Calculations on KAu2Bi (P4/nmm) with r2SCAN+rVV10 yield a net magnetic moment of 0.00 μB/atom.
Calculations on Gd3(BO3)S3 (P-1) with PBE yield a net magnetic moment of 0.00 μB/atom.
Calculations on carbon oxysulfide (R3m) with r2SCAN+D4 yield a net magnetic moment of 0.00 μB/atom.
With r2SCAN, we obtain for Ba2BeH6 (C2) a net magnetic moment of 0.00 μB/atom.
Calculations on KYbO2 (P63/mmc) with LDA yield a net magnetic moment of 0.25 μB/atom. Measurements on KYbO2 (R-3m) find a saturation moment per atom of 0.3675 μB (powder, 0.54 K, pulsed-field magnetization).
Calculations on ZrNbAl (I4/mmm) with r2SCAN yield a net magnetic moment of 0.00 μB/atom.
With r2SCAN, we obtain for Mg2RuZn (F-43m) a net magnetic moment of 0.00 μB/atom.
Calculations on sulvanite-type Cu3TaSe4 (P-43m) with r2SCAN+D4 yield a net magnetic moment of 0.00 μB/atom.